Simulation summary

YScAlN₃ in C2/c by r²SCAN → V/N 11.6 A^3/atom
ZrV₂Si₆ in C222 by MACE-MPA-0 (machine-learned potential) → V/N 13.9 A^3/atom
LuTe in P6₃/mmc by PBEsol → V/N 26.5 A^3/atom; vs observed: LuTe (Fm-3m): volume = 26.48 Å³/atom (diffraction)
KRb3H4 in Pm-3m by PBE → V/N 26.8 A^3/atom
Pb₄TeS₃ in Pm3̄m by PBE → V/N 29.9 A^3/atom
wurtzite InN in P63mc by r²SCAN → V/N 15.6 A^3/atom; vs observed: volume = 15.39 Å³/atom (diffraction)
rhombohedral GaF₃ by PBEsol → V/N 11.8 A^3/atom; vs observed: volume = 11.77 Å³/atom (293 K, diffraction)
rock-salt GeC in Fm-3m by r²SCAN+rVV10 → V/N 10.2 A^3/atom
GeBi₂Te₄ in R3m by LDA → V/N 31.3 A^3/atom; vs observed: GeBi2Te4 (R-3m): volume = 29.61 Å³/atom (diffraction)
Fe in Fm3̄m by r²SCAN (remark: doubtful) → V/N 10.1 A^3/atom; vs observed: volume = 11.58 Å³/atom (diffraction)
AlN by MACE-MPA-0 (machine-learned potential) → V/N 10.7 A^3/atom; vs observed: volume = 10.43 Å³/atom (diffraction)
tetragonal MoGe₂ by PBEsol → V/N 14.8 A^3/atom; vs observed: MoGe2 (Pnma): volume = 15.65 Å³/atom (diffraction)
HfSi in C2/c by PET-OMat-S (machine-learned potential) → V/N 17.1 A^3/atom; vs observed: HfSi (Pnma): volume = 16.97 Å³/atom (diffraction)
zinc-blende GaP in F-43m by PBE → V/N 20.8 A^3/atom; vs observed: volume = 20.24 Å³/atom (diffraction)
ScInN₂ in C2/m by vdW-DF2 → V/N 13.2 A^3/atom
CoAl₆ in I4/mmm by EAM (force field) → V/N 15.8 A^3/atom
Cs4Mg2SbAsI2 in P1 by PET-OMAD-S (machine-learned potential) → V/N 43.6 A^3/atom
IrPtGe₂ in Pmn2₁ by PBEsol → V/N 16.0 A^3/atom
Mg₂AgAu in P4/mmm by vdW-DF-cx → V/N 17.7 A^3/atom
Ge2BiSbTe5 in Cm by MACE-MPA-0 (machine-learned potential) → V/N 33.2 A^3/atom
alpha-SnO by rev-vdW-DF2 → V/N 17.9 A^3/atom; vs observed: volume = 18.13 Å³/atom (296 K, diffraction)
Al2Ga4P3As3 in P1 by GFN1-xTB (tight binding) → V/N 22.6 A^3/atom
TiMoSe4 in P-6m2 by GFN1-xTB (tight binding) (remark: doubtful: it relaxed to a cell whose proportions differ from the given one's by over 8%) → V/N 19.8 A^3/atom
PtZnSi₂ in P3̄m1 by PBEsol → V/N 16.4 A^3/atom